Within HSE12s, CaIr2SiPb (space group #107) is found to have a calculated band gap of 0.00 eV.
Within WC, CaAlF6 (space group Fm-3m) is found to have a volume of 16.6 Å³/atom.
Within PBEsol, Na2ThPbSeS3 (space group #6) is found to have an electron effective mass of 0.86 m_e.
Within PBEsol, MgScCuTe3 (space group #11) (remark: doubtful: the gap is so narrow that the bands may be inverted) is found to have a hole mass (harmonic mean over directions) of 0.364 m_e.
zinc-blende ZnSe (space group F-43m) was studied in PBEsol, where its volume equals 22.4 Å³/atom. In experiments on ZnSe (F-43m), the volume is 22.55 Å³/atom (diffraction).
CaCuAl4Ge2 (space group #166) was studied in r2SCAN+rVV10+SOC, where its formation energy equals -0.38 eV/atom.
Within r2SCAN+SOC, ScGeS (space group #129) is found to have a volume of 18.2 Å³/atom.
Within rev-vdW-DF2, BaRh2GeAs (space group #107) is found to have a lowest optical phonon at the zone centre (negative if imaginary) of 81.35 cm⁻¹.
Within PBEsol, HgIn4P4Se (space group #160) is found to have a volume of 26.0 Å³/atom.
WNi (space group Pmma) was studied in PBEsol, where its volume equals 12.9 Å³/atom.
Cd2AuAg (space group Fm-3m) was studied in HSEsol, where its density of states within about 0.2 eV of the Fermi level equals 0.220 states/eV per atom and its mean Fermi velocity equals 16.57 10⁵ m/s.
Ta2Tl (space group #139) was studied in MS1, where its density of states within about 0.2 eV of the Fermi level equals 0.644 states/eV per atom and its mean Fermi velocity equals 4.286 10⁵ m/s.
CB4Cl6O (space group R3m) (at 3 GPa) was studied in r2SCAN+D3(BJ), where its lattice constant a equals 10.32 Å, its lattice constant c equals 7.053 Å, its density equals 2.174 g/cm³, its mean distance to the nearest neighbour equals 1.605 Å, its shortest distance from C to its first shell of neighbours equals 1.126 Å and its longest distance from C to its first shell of neighbours equals 1.126 Å. Experimentally, CB4Cl6O (R3m) at ambient pressure has a = 11.15, c = 7.586 Å (292 K, diffraction).
FeSi-type PtAl (+3.6% strain along [111], no Poisson relaxation) was studied in HSE06, where its density of states within about 0.2 eV of the Fermi level equals 0.165 states/eV per atom, its energy relative to the unstrained cell equals 16.92 meV/atom and its uniaxial stress, positive in tension equals 10.01 GPa.
Y3Si2 (space group #166) was studied in r2SCAN+D3(BJ), where its volume equals 29.4 Å³/atom.
Sr2BiInS5 (space group #36) was studied in r²SCAN, where its formation energy equals -1.47 eV/atom.
4Hb-tantalum disulfide (under biaxial strain of -1.5% in the (11-20) plane) was studied in rVV10, where its volume equals 19.3 Å³/atom. In experiments on unstrained TaS2 (Fmm2), the volume is 35.06 Å³/atom (diffraction).
MgS2 (space group #58) was studied in HISS+SOC, where its volume equals 19.2 Å³/atom.
Within r2SCAN+D3(BJ), silicon carbide (SiC) (space group #65) is found to have a lattice constant a of 3.790 Å, a lattice constant b of 9.627 Å, a lattice constant c of 3.141 Å, a density of 2.324 g/cm³, a mean distance to the nearest neighbour of 1.620 Å and a shortest distance from C to its first shell of neighbours of 1.369 Å. As measured, SiC (α, P63mc) has a density of 3.2 g/cm³ (ceramic, sintered).
Within HSE06, A15 tungsten (under biaxial strain of +2.4% in the (110) plane) (remark: without LO-TO splitting) is found to have a highest zone-center phonon of 239 cm-1.
MgGaAl (space group #74) was studied in r2SCAN-L, where its formation energy equals -0.01 eV/atom.
LaCo2Si2 (space group #69) was studied in r²SCAN, where its volume equals 16.0 Å³/atom. In the lab, LaCo2Si2 (I4/mmm) shows a volume of 16.27 Å³/atom (diffraction).
Al4NP2Sb (space group #115) (under biaxial strain of -1.6% in the (110) plane) was studied in r²SCAN (remark: without LO-TO splitting), where its highest zone-center phonon equals 503 cm-1.
Within HSE06+D3(BJ), magnesium metastannate (MgSnO3) (space group #11) (under biaxial strain of -1.5% in the (001) plane) (remark: without LO-TO splitting) is found to have a highest zone-center phonon of 806 cm-1.